DFT results

V2HfSnS8 in P2/m, No. 10 by PBEsol+DMFT -> largest lasting moment of a d shell in the paramagnet 1.140 μB, largest instantaneous moment of a d shell 1.986 μB, mass enhancement of the quasiparticles 1.846
PdAgCo8 in C2/m, No. 12 by DFT-PBEsol -> energy of formation 0.15 eV/atom
Lu3MgO in Pm-3m, No. 221, biaxially strained by +3% in the (111) plane by r2SCAN+D4 -> computed band gap 0.00 eV
MoHf5 in Cmmm, No. 65 by DFT-HSE06 -> energy of formation 0.03 eV/atom
SiC in Imm2, No. 44, pressurized to 5 GPa by evGW0@r2SCAN -> computed band gap 1.32 eV; vs observed: SiC (phase not stated) at ambient pressure: band gap 2.3 eV (298 K, one of two polymorphs)
Ag2AsPN4 in I-4, No. 82 by DFT-PBEsol -> static permittivity 12.4
CdPb2S2Se in Cm, No. 8, biaxially strained by +3% in the (001) plane by DFT-PBEsol (remark: doubtful) -> static permittivity 62.7
Ga2Sc2YN5 in I4/mmm, No. 139 by DFT-HSE06 (remark: doubtful) -> mean electron mass 0.34 m_e
Au2Ta in I4/mmm, No. 139, cell parameters taken from HfAu2 by DFT-HSE06 -> computed band gap 0.00 eV
Zn2CdMgS4 in Cm, No. 8 by SevenNet-0+D3(BJ) (machine-learned potential) -> energy of formation -0.97 eV/atom
AlTiH6 in R-3, No. 148 by DFT-HSE06 (remark: doubtful: a missing or small moment may come from starting with too little spin, or none; without LO-TO splitting) -> top optical phonon 1902 cm-1
Co8SiGe3 in Pm-3m, No. 221 by DFT-PBEsol -> density 7.936 g/cm³, mean distance to the nearest neighbour 2.269 Å, lattice constant a 5.315 Å, mean distance from Si to its 8 nearest neighbours 2.252 Å, mean distance from Ge to its 8 nearest neighbours 2.318 Å
CaSr2O3 in P-3m1, No. 164 by M06 -> computed smallest direct gap 5.809 eV
Sr2CN2F2 in P-3m1, No. 164, -1% [1-100] uniaxial strain by DFT-HSE06 -> volume 16.8 Å³/atom
PdKCsC2 in P3m1, No. 156 by mBJ -> mean electron mass 0.61 m_e
CdPb3S3Se in Pmmm by PET-OMAD-S (machine-learned potential) -> lowest optical phonon at the zone centre (negative if imaginary) 24.63 cm⁻¹
hexagonal La2O3, under +1.2% shear between [0001] and [11-20] by G0W0+BSE (remark: doubtful) -> binding energy of the lowest direct exciton 0.531 eV, refractive index at 589 nm with excitons 2.174; vs observed: unstrained La2O3 (P-3m1): refractive index 2.03 (at 589 nm)
Al2GaInN4 in R3m, No. 160 by PET-MAD-S 1.6 (machine-learned potential) -> mean lattice thermal conductivity at 300 K 68.63 W/(m K), lattice thermal conductivity across the c axis at 300 K 89.86 W/(m K), mean lattice thermal conductivity at 300 K with a single isotope of each element 70.69 W/(m K)
Zr3Se4Te2 in P-3m1, No. 164 by rVV10 -> density of states within about 0.2 eV of the Fermi level 0.228 states/eV per atom
anatase TiO2 in I41/amd, No. 141, +0.8% [001] uniaxial strain by DFT-r2SCAN (remark: without LO-TO splitting) -> top optical phonon 634 cm-1; vs observed: unstrained TiO2 (anatase, I41/amd): highest zone-centre phonon 639 cm⁻¹ (powder, Raman)
Sc2Hg2Au2TeS5 in P1, No. 1 by DFT-PBEsol -> bulk modulus 27 GPa
VPd2 in Cmcm, on the lattice of VCu2 by DFT-r2SCAN -> lowest optical phonon at the zone centre (negative if imaginary) 140.1 cm⁻¹
BiTaNa2O6 in R3, No. 146 by DFT-PBEsol -> energy of formation -1.91 eV/atom
PbCaF4 in P4/mmm, No. 123 by PET-OMAD-S (machine-learned potential) -> bulk modulus 77 GPa